Calculated properties

- KBa2CuO2Cl3 (space group P4/mmm, #123): r2SCAN calculated energy band gap 0.46 eV
- strontium copper tin selenide (Sr2Cu2SnSe4) (space group R-3m, #166): r2SCAN ρ_calc 5.51 g cm⁻³, formation energy with respect to competing phases 93 meV per atom, atomisation energy per atom 3.88 eV/atom
- calcium manganese oxide (CaMn2O4) (space group Ama2, #40): r²SCAN+rVV10 net magnetic moment μ 0.00 μB per atom
- MnPd5Au2 (space group P4/mmm): r2SCAN maximum local moment m_max 4.19 Bohr magnetons, magnetisation μ_0M 0.00 T, absolute spin polarisation at the Fermi level 0.0 %, magnetic energy difference ΔE = E_other − E_FM (lowest-energy other order) -28 meV per magnetic atom
- MgZnSbN3 (space group Cc, #9): r2SCAN formation energy -0.25 eV/atom
- CaRuSiH (space group P4/nmm, #129): r2SCAN net magnetic moment μ 0.00 μB per atom
- rubidium barium arsenide (Rb2BaAs2) (space group R3m, #160): HSE06 calculated smallest valence-to-conduction band separation at the same k-point 0.95 eV, ρ_calc 3.89 g cm⁻³, formation energy with respect to competing phases 21 meV per atom
- lanthanum palladium oxide (LaPdO3) (space group Pnma, #62): r2SCAN O p contribution to the DOS at the Fermi level 37 %
- zirconium chloride (ZrCl) (space group R-3m, #166), compare: elements: BEEF-vdW E_f (BEEF-vdW) -1.369 eV/atom, standard deviation σ_BEEF of the formation energy E_f 0.127 eV/atom [experimental value: formation enthalpy -1.37 eV/atom (single crystal, 298.15 K)]
- Rb2WO4 (space group C2/m): HSE06 calculated energy band gap 6.17 eV
- ordered BaTe0.5S1.5 (space group Pmc2_1, #26): r²SCAN+rVV10 net magnetic moment μ 0.00 μB per atom
- actinium cobalt manganese oxide (Ac2CoMnO6) (space group C2/m, #12): r²SCAN+U fit to orders width of the magnon spectrum from mapping the energies of magnetic orders onto a spin model 185 meV, paramagnetic Curie temperature θ_p by total-energy mapping of magnetic orders 478 K, spin-wave stiffness constant from a fit to the energies of magnetic configurations 156 meV Å²
- lithium cobalt oxide (Li2Co3O6) (space group C2/m, #12): r2SCAN ρ_calc 4.99 g cm⁻³, formation energy with respect to competing phases 16 meV per atom, atomisation energy per atom 4.71 eV/atom, N(E_F) 0.22 per eV per atom
- Li2TaSbO6 (space group R3, #146): r2SCAN V/N 10.4 Å³/atom
- Na3Y3Te2Se4 (space group R3m): r2SCAN ρ_calc 4.53 g cm⁻³, formation energy with respect to competing phases 23 meV per atom, atomisation energy per atom 4.36 eV/atom
- TaBO4 (space group I4_1/a, #88): r2SCAN V/N 8.1 Å³/atom [experimental value: TaBO4 (I41/amd): volume 8.82 Å³/atom (diffraction)]